Computed values

Compound  Space group  System  Theory  Remark  Computed E_g [eV]  expt.
cubic BAs  F-43m  +2% biaxial strain in the (001) plane  PBE  -  0.81  unstrained BAs (cubic (zinc blende), F-43m): band gap 1.82 eV (single crystal, 300 K, UV-visible absorption)
potassium zinc antimonide (KZnSb)  P-6m2  -  PBEsol+D3  -  0.50  -
shandite-type Ni3Sn2S2  R-3m  +2.4% uniaxial strain along [0001]  r²SCAN  -  0.00  unstrained Ni3Sn2S2 (R-3m): band gap 0 eV (metallic, no gap)
potassium fluoride  Fm-3m  under biaxial strain of -1% in the (001) plane  GW (G0W0 from LDA)  -  10.25  unstrained KF (rocksalt, Fm-3m): band gap 10.7 eV
Nb-Cu compound NbCu  P6₃/mmc  -  r²SCAN  -  0.00  -
gallium aluminum antimonide (Ga₂AlSb₃)  P3m1  -  HSE06@PBE  -  0.90  -
SiGe  P-6m2  under biaxial strain of +3.6% in the (0001) plane  PBE0  doubtful: the step to a band edge, which was taken from another method's bands, may not hold here  1.13  Si0.5Ge0.5 (alloy, amorphous): optical gap 1.43 eV (film, hydrogenated a-Si,Ge:H, about 50 at.% Ge, magnetron sputtered, Tauc plot)
beta-potassium bismuth sulfide  -  -  PBE  -  1.37  optical gap 1.55 eV (at room temperature, by diffuse reflectance, on a powder)
defect chalcopyrite cadmium gallium selenide  -  same cell size and shape as CdAl₂Se₄  PBE0@PBE  -  2.97  unstrained CdGa2Se4 (I-4): band gap 2.43 eV (single crystal, photoelectric measurements)
fluorite CdF2  Fm-3m  on the lattice of CaF2  GW (G0W0 from PBEsol)  -  5.35  unstrained CdF2 (Fm-3m): band gap 8.0 eV (approximate value)
Si₂GeSn  P-4m2  under biaxial strain of +2% in the (001) plane  PBEsol  -  0.00  -
BN  F-43m  -1.5% uniaxial strain along [110]  GW (G0W0 from PBE)  -  5.91  unstrained BN (zincblende, F-43m): band gap 6.4 eV (300 K, indirect)